{"formula": "zinc molybdate", "sg": "P2/c", "xc": "r²SCAN+rVV10", "formation energy [eV/atom]": -2.03, "experimental value": "ZnMoO4 (P-1): formation enthalpy = -1139.7 kJ/mol"}
{"formula": "dicalcium ruthenate", "sg": "Pbca", "xc": "r2SCAN", "energy of a vacancy of O in a face [eV]": 4.06}
{"formula": "NaTaSe2", "sg": "P-6m2", "xc": "r²SCAN+rVV10", "bulk modulus [GPa]": 74}
{"formula": "tungsten(VI) oxide", "sg": "I-42d", "case": "(310) surface", "xc": "r2SCAN", "remark": "perhaps lowered by a distortion", "surface energy [J/m2]": 0.62}
{"formula": "Nb3SnO6", "sg": "P63", "xc": "r2SCAN", "volume [Å³/atom]": 14.0}
{"formula": "MgCu2SiSe2S2", "sg": "C2", "xc": "r2SCAN", "volume [Å³/atom]": 20.2}
{"formula": "Sr3InN3", "sg": "P63/m", "xc": "HSE06", "calculated least direct gap [eV]": 1.31, "calculated band gap with spin-orbit coupling [eV]": 1.16}
{"formula": "Al4Cu4TeS7", "sg": "Pm", "xc": "DD-RSH-CAM with spin-orbit coupling", "calculated band gap [eV]": 1.80}
{"formula": "Ga5Ho3", "sg": "Cmcm", "case": "(112) surface", "xc": "r2SCAN", "work function [eV]": 3.77}
{"formula": "tetragonal CoRh2Sb", "xc": "r2SCAN", "largest atomic moment [μB]": 2.05, "magnetisation [T]": 0.45, "size of the spin polarisation at Fermi level [%]": 29, "lead of parallel spins over the best other order [meV per magnetic atom]": 59, "experimental value": "ordered moment = 2.24 μB (tetragonal D022 Heusler, single crystal, for Co, 10 K, single-crystal neutron diffraction), saturation moment per atom = 0.65 μB (tetragonal D0_22 Heusler, single crystal, 2 K, magnetometry)"}
{"formula": "GdB2C2", "sg": "P4/mbm", "xc": "r2SCAN", "formation energy [eV/atom]": -0.51}
{"formula": "WMg3O6", "sg": "Ia-3", "xc": "r2SCAN", "magnetic moment [μB/atom]": 0.00}
{"formula": "BeCuCoSi", "sg": "F-43m", "xc": "r2SCAN", "largest atomic moment [μB]": 0.65, "magnetisation [T]": 0.00, "size of the spin polarisation at Fermi level [%]": 0.00, "lead of parallel spins over the best other order [meV per magnetic atom]": -18}
{"formula": "OsMoTa2", "sg": "Fm-3m", "xc": "r2SCAN", "formation energy [eV/atom]": -0.45}
{"formula": "Mg10Y2CaSr3Li2N12", "sg": "C2/m", "xc": "r2SCAN", "bulk modulus [GPa]": 111}
{"formula": "Zn2Li5N3", "sg": "R3m", "xc": "r2SCAN", "volume [Å³/atom]": 11.2}
{"formula": "Zr12Sn2WTcO32", "sg": "Fmm2", "xc": "r2SCAN", "largest atomic moment [μB]": 2.25, "magnetisation [T]": 0.00}
{"formula": "BaLa2O4", "sg": "Fd-3m", "xc": "r2SCAN", "formation energy [eV/atom]": -3.42}
{"formula": "AlGaAc2O6", "sg": "P4/mmm", "xc": "r2SCAN", "bulk modulus [GPa]": 197}
{"formula": "Pb2BaF6", "sg": "Immm", "xc": "r²SCAN+U", "formation energy [eV/atom]": -3.11}
{"formula": "SnLi4", "sg": "R-3m", "xc": "r²SCAN+rVV10", "shear modulus [GPa]": 16, "Young's modulus [GPa]": 40}
{"formula": "TiRu4AlSi2", "sg": "P4/mmm", "case": "(100) surface", "xc": "r2SCAN", "surface energy [J/m2]": 2.43}
{"formula": "Sc5B8Bi2", "sg": "P-6m2", "xc": "r²SCAN+rVV10", "formation energy [eV/atom]": -0.77}
{"formula": "CuLu2LiSe4", "sg": "R3m", "xc": "r²SCAN+rVV10", "formation energy [eV/atom]": -1.62}
{"formula": "La6Cu5Sb8", "sg": "P2221", "case": "(100) surface", "xc": "r2SCAN", "surface energy [J/m2]": 0.87}
{"formula": "BeCu24Dy4Na3O32", "sg": "R3", "xc": "r²SCAN+U", "volume [Å³/atom]": 10.6}
{"formula": "Heusler AlTaRu2", "sg": "Fm-3m", "xc": "r²SCANh", "magnetic moment [μB/atom]": 0.00}
{"formula": "Bi2MgO4", "sg": "P42/mbc", "xc": "HSE06", "volume [Å³/atom]": 16.3}
{"formula": "Zr8Ba7O24", "sg": "Pm-3m", "xc": "r2SCAN", "density [g/cm³]": 5.81, "energy above competing phases [meV/atom]": 70, "cohesive energy [eV/atom]": 6.71, "states at Fermi level [per eV per atom]": 0.35}
{"formula": "Cm3TaO7", "sg": "Cmcm", "xc": "r²SCAN+rVV10", "volume [Å³/atom]": 14.1}
{"formula": "Co2Si", "sg": "Pnma", "xc": "r2SCAN", "shear modulus [GPa]": 117, "Young's modulus [GPa]": 302, "experimental value": "Young's modulus = 150 GPa"}
{"formula": "AlHg2LiO4", "sg": "P2/c", "xc": "PBEsol", "bulk modulus [GPa]": 59}